DFT results

Q: What does r²SCAN+rVV10 give for HfMnN2 [P3m1] (remark: doubtful: a missing or small moment may come from starting with too little spin, or none)?
A: The volume is 10.8 Å³/atom.

Q: What does r2SCAN give for GaTi [Pnma]?
A: The volume is 15.7 Å³/atom.

Q: What does r2SCAN give for Ru2NiAl3 [P-3m1] (at 2.5 GPa)?
A: The volume is 12.6 Å³/atom.

Q: What does PBEsol give for InGaPSb [Pmm2]?
A: The volume is 26.8 Å³/atom.

Q: What does r2SCAN give for Sc4Rh4Te3S [P-43m]?
A: The volume is 19.8 Å³/atom.

Q: What does PBEsol give for C2SiGe3 [Cm]?
A: The volume is 14.5 Å³/atom.

Q: What does LDA give for hafnium titanate [I41/amd]?
A: The volume is 11.7 Å³/atom.

When RbB2NbO6 (Pc) is measured, the volume is 13.71 Å³/atom (diffraction).
Q: What does MACE-MPA-0 (machine-learned potential) give for RbB2NbO6 [R-3] (remark: doubtful)?
A: The volume is 14.0 Å³/atom.

Q: What does r2SCAN give for Zr6PdIn [Pm-3]?
A: The volume is 21.4 Å³/atom.

Task: estimate the r²SCAN+D3(BJ) result for TiSSe [P63mc].
Answer: volume 20.7 Å³/atom

Q: What does optB86b-vdW give for Hg2Be2STe3 [Pmm2] ((001) plane strained biaxially by -1%)?
A: The volume is 26.0 Å³/atom.

Q: What does SevenNet-l3i5 (machine-learned potential) give for Al5Cu [P-1]?
A: The volume is 15.5 Å³/atom.

Task: estimate the SevenNet-0 (machine-learned potential) result for VLiBeO4 [I-4] ((100) plane strained biaxially by +1.5%).
Answer: volume 11.9 Å³/atom

Q: What does HSE06 give for Pd2Cu [I4/mmm]?
A: The volume is 14.0 Å³/atom.

Task: estimate the PBEsol result for NiZrTi2 [P4/mmm].
Answer: volume 16.1 Å³/atom

Q: What does optB88-vdW give for In3AlS4Se2 [Cm]?
A: The volume is 29.4 Å³/atom.